{"compound": "Ge1 Pb1 Se6 Sn4", "space_group": "C2/m", "method": "PET-OMAD-S (machine-learned potential)", "compression modulus [GPa]": 54}
{"compound": "Ni3 Pt1 Si4", "space_group": "Pmc2₁", "system": "+2% axial strain in the [100] direction", "method": "GGA-PBE", "remark": "doubtful", "ΔE vs. the undeformed cell [meV atom⁻¹]": 1.757}
{"compound": "Al1 As2 In2 N1", "space_group": "Imm2", "method": "r²SCAN+D3(BJ)-ATM+SOC", "density of states within about 0.2 eV of the Fermi energy [states/eV per atom]": 0.047}
{"compound": "2H-Ag", "method": "GGA-PBE", "remark": "doubtful: it includes the strain energy of another functional's geometry", "energy relative to the face-centred cubic (fcc) structure [meV atom⁻¹]": 0.74}
{"compound": "Hf1 Se4 Zr1", "space_group": "I-4m2", "system": "-3% axial strain in the [001] direction", "method": "GGA-PBEsol", "unit cell dimension a [angstrom]": 5.280, "c-axis length [angstrom]": 10.60, "D_calc [g cm⁻³]": 6.586, "⟨d_NN⟩ [angstrom]": 2.628, "shortest Zr–X distance (X in the first shell) [angstrom]": 2.640, "maximum first-shell Zr–neighbour separation r_max [angstrom]": 2.645}
{"compound": "Pb3Ti3WO12", "space_group": "R3", "method": "GGA-PBEsol", "calculated minimum direct energy gap [eV]": 3.436}
{"compound": "Mg4 O8 Ti1 Zr1", "space_group": "C2/m", "method": "GGA-PBEsol", "remark": "doubtful", "effective mass of electrons [m_0]": 1.68}
{"compound": "B2 La1 O6 Sc1", "space_group": "R-3", "system": "-1.5% axial strain in the [11-20] direction", "method": "r²SCAN", "ΔE vs. the undeformed cell [meV atom⁻¹]": 1.376, "axial stress under uniaxial loading (tensile positive) [GPa]": -2.302}
{"compound": "CsCl-type AuZn", "method": "GGA-PBEsol", "average volume per atom [Å³/atom]": 15.2, "measured": "volume 15.48 Å³/atom (diffraction)"}
{"compound": "Ba2MnMoO6", "space_group": "Fm-3m", "system": "+3% biaxial strain in the (001) plane", "method": "RPBE", "total magnetic moment per atom [μB per atom]": 0.42}
{"compound": "Ga3 In4 Sb7", "space_group": "R3m", "method": "PET-OMat-S (machine-learned potential)", "compression modulus [GPa]": 38}
{"compound": "hcp Zn", "space_group": "P6₃/mmc", "system": "+2% strain along [0001], no Poisson relaxation", "method": "GGA-PBEsol", "density of states within about 0.2 eV of the Fermi energy [states/eV per atom]": 0.188, "axial stress under uniaxial loading (tensile positive) [GPa]": 2.983}
{"compound": "zinc-blende SnC", "space_group": "F-43m", "system": "-0.8% axial strain in the [110] direction", "method": "PET-MAD-S 1.6 (machine-learned potential)", "ΔE vs. the undeformed cell [meV atom⁻¹]": 0.738, "axial stress under uniaxial loading (tensile positive) [GPa]": -1.815}
{"compound": "Sc2InN3", "space_group": "P-3m1", "system": "+1% uniaxial strain along [0001]", "method": "r²SCAN+D3(BJ)", "effective mass of electrons [m_0]": 0.54}
{"compound": "C2 Si1 Ta1", "space_group": "P3m1", "system": "(0001) plane strained biaxially by +0.75%", "method": "MACE-MPA-0 (machine-learned potential)", "average volume per atom [Å³/atom]": 12.4}
{"compound": "Pb3 Sn1 Te4", "space_group": "P4/mmm", "method": "SevenNet-0 (machine-learned potential)", "average volume per atom [Å³/atom]": 34.8}